Within SevenNet-l3i5 (machine-learned potential), NiPtCo2 (Amm2, #38) is found to have a volume of 12.2 Å3/atom.
PdCo7 (P-6m2, #187) was studied in DFT-PBEsol, where its volume equals 10.9 Å3/atom.
Within DFT-PBEsol, Ni5MoTaW (Cm, #8) is found to have a volume of 12.5 Å3/atom.
Al2Fe9Si (P-3m1, #164) was studied in DFT-PBEsol, where its volume equals 11.4 Å3/atom.
TaCl3Br (C2/m, #12) was studied in r²SCAN+D3(BJ), where its volume equals 25.9 Å3/atom.
Within DFT-r2SCAN, GaPd6Zr (Amm2, #38) (ε_biax = +1.5% in the (001) plane) is found to have a volume of 15.6 Å3/atom.
Within DFT-PBEsol, ordered Si0.5Ge0.125Sn0.375 (P3m1, #156) (ε_biax = +1.6% in the (0001) plane) is found to have a volume of 26.1 Å3/atom.
Within rev-vdW-DF2, Ta2ZrS2Se4 (P3m1) is found to have a volume of 22.7 Å3/atom.
Measurements on SiO2 (P1) find a volume of 14.74 Å³/atom (diffraction). SiO2 (P1) was studied in DFT-PBEsol, where its volume equals 17.3 Å3/atom.
Within PET-MAD-S 1.6 (machine-learned potential), PtNi2Ti (P4/mmm, #123) (ε_biax = +1.5% in the (001) plane) is found to have a volume of 12.9 Å3/atom.
Within MACE-MPA-0 (machine-learned potential), GeSi5 (C222) (-1.5% biaxial strain in the (001) plane) is found to have a volume of 20.5 Å3/atom.
In experiments on unstrained SnPd3 (Pm-3m), the volume is 15.71 Å³/atom (diffraction). Within DFT (LDA), atokite (SnPd3) (ε_biax = -1.5% in the (111) plane) is found to have a volume of 15.0 Å3/atom.